DFT results

Sn2CdMgO6 [R3] / hybrid DFT (HSE06) / volume per atom: 12.1 A^3/atom
WCd2S4Cl2 [C222] / hybrid DFT (HSE06) / calculated Eg^dir: 2.31 eV
YAg [Pm-3m] / DFT-PBEsol / λ × mean-squared phonon energy: 44 meV² / Allen–Dynes logarithmic average frequency: 9.1 meV
ZrNBr [Pmmn] / r2SCAN+rVV10 / density ρ: 4.77 g/cc / energy relative to competing phases: 43 meV atom⁻¹ / E_coh: 5.99 eV atom⁻¹
SrMg2Sb2 [P-3m1] / r2SCAN+rVV10 / mean effective mass m* of the heavier charge carrier: 0.49 m_e
TiO4Se [P-1] / DFT (r2SCAN) / formation energy: -1.98 eV atom⁻¹
beta-LiAsSe2 / hybrid DFT (HSE06) / calculated Eg^dir: 1.36 eV; vs observed: band gap 1.11 eV (powder)
PdRaO2 [Cmcm] / r2SCAN+rVV10 / net magnetic moment μ: 0.00 μB per atom
LiGaN [P-3m1] / hybrid DFT (HSE06) / calculated Eg^dir: 2.85 eV / density ρ: 4.74 g/cc / energy relative to competing phases: 68 meV atom⁻¹
Cd2CaSb2 [P-3m1] / evGW0 / calculated bandgap: 0.74 eV
TlAsS2 [R-3] / hybrid DFT (HSE06) / calculated bandgap: 2.08 eV; vs observed: TlAsS2 (lorandite, P21/c): band gap 2.25 eV (single crystal, polarized optical spectroscopy)
cristobalite-like BPO4, gap: HSE06, wavelength: 589, thickness: 500 / r2SCAN with independent particles and HSE06's gap, at 589 nm / sub-direct-gap refractive index n(589 nm): 1.58 / refractive-index anisotropy Δn at 589 nm (when below the direct energy gap): 0.013
SnS2 [Pmmn] / derived from a calculation of effective masses (r2SCAN on HSE06+D3's structure, without spin-orbit coupling) / smallest hole effective mass mh* parallel to the layers from r2SCAN: 0.44 m_e / in-plane m*h,max/m*h,min (r2SCAN): 113.7
Sc4N3S [P63/mmc] / DFT (r2SCAN) / net magnetic moment μ: 0.00 μB per atom
IrPtBa2N2 [P4/mmm] / DFT (r2SCAN) / net magnetic moment μ: 0.00 μB per atom
Sb3AsO2S4 [P1] / r2SCAN+D4 / density ρ: 4.55 g/cc / energy relative to competing phases: 16 meV atom⁻¹
MgLi2SiSe4 [I-4] / DFT (r2SCAN) / density ρ: 3.34 g/cc / energy relative to competing phases: 1 meV atom⁻¹ / E_coh: 3.59 eV atom⁻¹
AlBiF6 [R-3] / r2SCAN+rVV10 / formation energy: -3.22 eV atom⁻¹
NbBa3As3O [Pnma] / r2SCAN+rVV10 / formation energy: -1.69 eV atom⁻¹
AlLiI4 [I-4] / hybrid DFT (HSE06) / calculated bandgap: 4.56 eV
rock-salt TlBr [Fm-3m] / r2SCAN+rVV10 / static relative permittivity: 15.3; vs observed: TlBr (Pm-3m): static permittivity 29.8 (table mostly at 300 K)
CrSeBr [Pmmn] / r2SCAN+rVV10, averaged at 300 K / average hole effective mass: 0.23 m_e
TiURb2O6 [P4mm] / DFT (r2SCAN) / density ρ: 6.31 g/cc / E_coh: 5.81 eV atom⁻¹
Cu2LiP2 [I4/mmm] / DFT (r2SCAN) / minimum over directions of the r2SCAN phonon-limited resistivity ρ at 300 K: 8.52 μΩ·cm / ρ_max/ρ_min over crystal directions in r2SCAN: 1.3 / Ziman resistivity ρe-ph at T = 77 K (r²SCAN): 1.37 μΩ·cm / relative temperature coefficient of the electron-phonon resistivity, d(ln ρ)/dT, at 300 K: 0.38 % per K / r2SCAN Drude scattering time τ at 300 K: 20.3 fs / ħω_p (r²SCAN): 4.90 eV
KScSeS [R-3m] / hybrid DFT (HSE06) / calculated bandgap: 2.09 eV
NiMnAs2 [P-3m1] / DFT (r2SCAN) / signed spin polarisation of the current (majority +, minority −): 0.0 % / ωp,min over all directions: 4.32 eV / ħω_p (largest principal component): 4.73 eV / ρλ figure of merit: 12.6 10⁻¹⁶ Ω m² / ρλ along the best axis: 12.1 10⁻¹⁶ Ω m² / product of bulk resistivity and mean free path along the least favourable axis: 13.5 10⁻¹⁶ Ω m²
Pb2In2YbBa [P-6m2] / DFT (r2SCAN) / volume per atom: 32.8 A^3/atom
TiO2 [Pmmn] / r2SCAN+rVV10 / density ρ: 4.03 g/cc / energy relative to competing phases: 69 meV atom⁻¹ / E_coh: 6.85 eV atom⁻¹; vs observed: TiO2 (rutile, P42/mnm): density 4.3 g/cm³, cohesive energy 6.6 eV per atom
BaCuTe2 [P4/nmm] / DFT (LDA) / volume per atom: 27.1 A^3/atom
GaScCl4 [P2/c] / r2SCAN+D4 / volume per atom: 26.9 A^3/atom
AgTlNa2F6 [R3] / hybrid DFT (HSE06) / net magnetic moment μ: 0.00 μB per atom
antiperovskite InDy3N / DFT (r2SCAN) / formation energy: -1.19 eV atom⁻¹